trigonal Pd2LaCaAs2 (P-3m1), +2.4% uniaxial strain along [11-20]; DFT-HSE06; calculated energy gap: 0.0 eV
GeZr2TiO8 (Cmm2), on the lattice of HfZr2TiO8; evGW0@r2SCAN; calculated energy gap: 4.0 eV
tetragonal AlB2As3 (I-4m2), at 7.5 GPa; DFT-HSE06; calculated energy gap: 1.2 eV
tetragonal Fe4Y4B3C (I4mm); r2SCAN+rVV10; calculated energy gap: 0.0 eV
tetragonal ordered BaMg0.75Zn0.25Ge (I-42m); DFT-PBEsol; calculated energy gap: 0.0 eV
tetragonal tantalum tetratelluride (P4/mcc), +3.38% shear strain between [110] and [001]; BEEF-vdW; calculated energy gap: 0.0 eV; vs lab value: unstrained TaTe4 (P4/mcc): band gap = 0 eV (metallic, no gap)
monoclinic ordered Ba2Si0.25Ge0.75O4 (Pm); r2SCAN+rVV10; calculated energy gap: 5.0 eV
rhombohedral ScYSe2 (R-3m); AM05; calculated energy gap: 0.0 eV
monoclinic Pd2Cl5F3 (Cm), -3.6% biaxial strain in the (001) plane, other dimensions held; PBE0 (remark: doubtful); calculated energy gap: 2.0 eV
trigonal GaB2NAs2 (P3m1); DFT-HSE06; calculated energy gap: 0.9 eV
orthorhombic ordered In0.8Ga0.2As0.2Sb0.8 (Imm2), +2.4% biaxial strain in the (001) plane; optPBE-vdW; calculated energy gap: 0.0 eV
AsNO (P-4); sX-LDA; calculated energy gap: 3.0 eV
stannite-type copper zinc tin sulfide, +2.25% uniaxial strain along [100], other dimensions held; AM05; calculated energy gap: 0.0 eV
tetragonal BaHN (I4mm); DFT-HSE06; calculated energy gap: 2.7 eV
Ba2GeO4 (I4/mmm), on the lattice of Ba2SnO4; vdW-DF; calculated energy gap: 2.1 eV
trigonal HfCrAs2 (P-3m1), -1% biaxial strain in the (0001) plane; N12; calculated energy gap: 0.0 eV
orthorhombic ordered AlAs0.5Sb0.5 (Pmn2_1), at 1.5 GPa; DFT-HSE06; calculated energy gap: 1.4 eV
AlB2-type HfB2 (P6/mmm), -1.5% uniaxial strain along [11-20]; MN12-SX; calculated energy gap: 0.0 eV; vs lab value: unstrained HfB2 (P6/mmm): band gap = 0 eV (a metal, no gap)
monoclinic Al2Sc2YN5 (Cm); DFT-HSE06; calculated energy gap: 1.6 eV
orthorhombic ordered Cd0.5Hg0.25Zn0.25S (Pmm2); DFT-HSE06; calculated energy gap: 1.7 eV
monoclinic Pt3S4TeSe (Cm); HSE06+D3(BJ) (remark: doubtful: it relaxed to a cell whose proportions differ from the given one's by over 8%); calculated energy gap: 0.0 eV
tetragonal ZrScTe (P4/nmm); HISS; calculated energy gap: 0.0 eV
tetragonal HfRb2Br6 (I4/m); evGW0@r2SCAN; calculated energy gap: 6.0 eV
orthorhombic InLiF4 (Cmmm); PBEsol+SOC; calculated energy gap: 4.4 eV
trigonal AgLaK2I6 (P-3m1); DSH; calculated energy gap: 4.8 eV
monoclinic tin sesquioxide (C2/m), +1% biaxial strain in the (001) plane; GW (G₀W₀@PBEsol); calculated energy gap: 2.3 eV
8H-SiC (P63mc), +1.5% uniaxial strain along [0001]; mBJ; calculated energy gap: 2.7 eV; vs lab value: unstrained SiC (8H, P63mc): band gap = 2.86 eV (indirect, exciton gap)
orthorhombic Zn2BaO3 (Immm); TASK; calculated energy gap: 2.9 eV
cubic WV4Zr (F-43m), at 9 GPa; PBEsol+DMFT; calculated energy gap: 0.0 eV
tetragonal MoNb2Hf (P4/mmm), +1.5% shear strain between [001] and [100]; DFT-HSE06; calculated energy gap: 0.0 eV
orthorhombic copper antimony ditelluride (Pnma); DFT-HSE06; calculated energy gap: 0.8 eV
VMo2CrO6 (R3), at 2 GPa; HSE12s; calculated energy gap: 0.0 eV